| crystal | space group | system | observed | functional | result |
|---|---|---|---|---|---|
| HgGeN2 | Pna21 | - | - | r2SCAN meta-GGA | rigidity modulus 69 GPa; tensile modulus 180 GPa |
| Ba3PbCl4F4 | P4mm | - | - | rev-vdW-DF2 | average volume per atom 22.4 Å^3/atom |
| Sc3AlO | Pm-3m | - | - | Meep, on r2SCAN | WGP extinction ratio at 365 nm 20.0 dB; optical transmission through the wire-grid polarizer (WGP) at 365 nm 63 % |
| samarium oxysulfide (Sm2O2S) | P-3m1 | - | volume 17.56 Å³/atom (diffraction) | r2SCAN meta-GGA | average volume per atom 17.8 Å^3/atom |
| LuWO4 | P2/c | - | - | r2SCAN+U+rVV10, with HSE06's ε∞ | maximum phonon frequency ω_max at Γ (with NAC) 835 cm⁻¹; total width Δω of the hyperbolic spectral ranges 548 cm⁻¹ |
| La3SbO7 | Cmcm | (101) surface | - | r2SCAN meta-GGA | ionisation energy 5.88 eV |
| ErMn6Sn6(10-10) | P6/mmm | - | - | r2SCAN meta-GGA | γ_surf 0.94 J m-2 |
| CaMg2F6 | C2/m | - | - | Boltzmann equation in r2SCAN | proportion of κ_L due to wave-like phonon tunnelling at room temperature (Boltzmann equation, r2SCAN) 11.00 %; ratio of largest to smallest principal lattice thermal conductivity at room temperature from the phonon Boltzmann equation at the r²SCAN level 1.59; worst-direction phonon thermal conductivity k_ph at room temperature (Boltzmann transport, r2SCAN) 4.12 W m⁻¹ K⁻¹; mean relative spectral width of the phonon modes at room temperature from Boltzmann transport theory at the r²SCAN level 3.60 %; mean phonon thermal conductivity at room temperature calculated with the r2SCAN functional 5.2 W m⁻¹ K⁻¹ |